First-principles data

HgZn4SeTe4 (R3m)
functional: DFT-HSE06
computed lowest direct bandgap: 0.813 eV

Ca2CdTeO6 (R3)
functional: DFT-HSE06
computed lowest direct bandgap: 3.829 eV
experiment: Ca2CdTeO6 (P21/c): band gap 3.9 eV (powder, diffuse reflectance)

lanthanum zirconium oxide La2Zr2O7 (C2/m)
functional: DFT-r2SCAN
computed lowest direct bandgap: 4.695 eV

lanthanum copper selenide LaCuSe2 (Pmma), at the lattice parameters of LaCuS2
functional: DFT-HSE06
computed lowest direct bandgap: 1.056 eV